First-principles data

Task: estimate the PW91 result for ordered Si₀.₂₅Ge₀.₇₅O₂ (Immm, #71).
Answer: computed bandgap energy 2.07 eV

Q: What does WC give for NbZrCN (P4/mmm, #123) (-1% uniaxial deformation along [001])?
A: The volume is 11.5 Å^3/atom.

Task: estimate the LDA result for YGe₂InTe₅ (P3m1, #156).
Answer: formation energy from the elements -0.49 eV per atom

Task: estimate the PET-OMAD-S (machine-learned potential) result for Zn₄CdS₄Te (R3m, #160) (+2% isotropic strain within the (0001) plane).
Answer: strain-induced change in total energy 6.499 meV per atom and half-trace of the in-plane stress tensor (compression negative) 2.322 GPa

Task: estimate the PET-OMAD-S (machine-learned potential) result for BiNaS₂ (C2/m, #12).
Answer: volume 23.5 Å^3/atom

Q: What does LDA give for TiWO5 (Amm2)?
A: The formation energy from the elements is -2.79 eV per atom.

Q: What does PBEsol give for a 2D sheet of PtS₂?
A: The E_vac − E_VBM is 6.36 eV.

Task: estimate the PBE+D3(BJ) result for ordered GaP₀.₅As₀.₅ (P3m1, #156).
Answer: lowest Γ-point phonon frequency excluding acoustic modes (imaginary reported as negative) 65.95 cm-1

Task: estimate the PBE result for Pt₃Se₄S₂ (R3, #146) (-2% isotropic strain within the (0001) plane) (remark: doubtful).
Answer: electronic density of states near the Fermi level (within about 0.2 eV) 0.150 states/eV per atom

Q: What does AM05 give for rock salt AgF (+1% isotropic strain within the (110) plane) (remark: doubtful)?
A: The electronic density of states near the Fermi level (within about 0.2 eV) is 0.189 states/eV per atom.

Task: estimate the PBEsol result for InTlN₂ (Cm, #8) (strained +4.5% in shear between [001] and [010]).
Answer: mean NN distance 2.172 angstrom, minimum first-shell distance around N 2.148 angstrom and maximum first-shell N–neighbour separation r_max 2.245 angstrom

Q: What does PBEsol give for AlInSc₂N₄ (R3m, #160) (R3m ordering, 20% unlike pairs)?
A: The volume is 10.8 Å^3/atom.

Task: estimate the PBEsol result for TaWCo6 (P-6m2) (-3.6% biaxial strain in the (11-20) plane, other dimensions held) (remark: doubtful).
Answer: half-trace of the in-plane stress tensor (compression negative) -30.75 GPa

Q: What does PBE give for MgCaGe (F4̄3m, #216)?
A: The electron effective mass is 0.35 m_e.

Task: estimate the HSEsol result for alpha-Sr (remark: doubtful: the step to a band edge, which was taken from another method's bands, may not hold here).
Answer: computed bandgap energy 0.00 eV
In the lab, it shows a band gap of 0 eV (fcc, a metal, no gap).

Task: estimate the SevenNet-l3i5 (machine-learned potential) result for a 2D sheet of WSe₂ (biaxially strained in plane by +2%).
Answer: lowest Γ-point phonon frequency excluding acoustic modes (imaginary reported as negative) 126.0 cm-1

Q: What does PBEsol give for Mg₄CaBaP₄ (P2/m, #10)?
A: The average distance from the P site to its 4 nearest neighbors is 2.606 angstrom.

Q: What does HSE06 give for CuAu-type In₀.₅Ga₀.₅As?
A: The computed bandgap energy is 0.71 eV.
Experimentally, In0.5Ga0.5As (alloy) has a band gap of 0.8 eV (polycrystal, 100 K, direct, n = 5e16 to 2.5e18 cm-3, photoconductivity).

Q: What does r2SCAN give for ordered Cd₀.₅Zn₀.₅Te (Cm, #8) (-1.5% isotropic strain within the (001) plane)?
A: The volume is 31.3 Å^3/atom.

Task: estimate the PBEsol result for TaCuS₃ (Pnma, #62).
Answer: volume 19.1 Å^3/atom
Experimentally, it has a volume of 19.80 Å³/atom (diffraction).

Q: What does MACE-MPA-0 (machine-learned potential) give for FeRuBi₂O₆ (R3, #146) (+0.8% uniaxial deformation along [0001])?
A: The volume is 13.0 Å^3/atom.

Q: What does PBEsol give for γ′-AlNi₃?
A: The electronic density of states near the Fermi level (within about 0.2 eV) is 0.903 states/eV per atom, the Fermi velocity averaged over the Fermi surface is 2.339 10⁵ m/s, the spin polarization near the Fermi level is -42.87 % and the maximum site-projected spin moment is 0.263 μ_B.
As measured, it has an ordered moment of 0.075 μB (cubic Cu3Au type (L1_2), for Ni, magnetisation).

Q: What does r2SCAN give for YLaMgO₄ (I4mm, #107) (at 2 GPa)?
A: The dilatation ΔV/V is -1.257 %.

Q: What does PBE+D3(BJ) give for La₂Si₃O₉ (P6₃/m, #176)?
A: The volume is 14.5 Å^3/atom.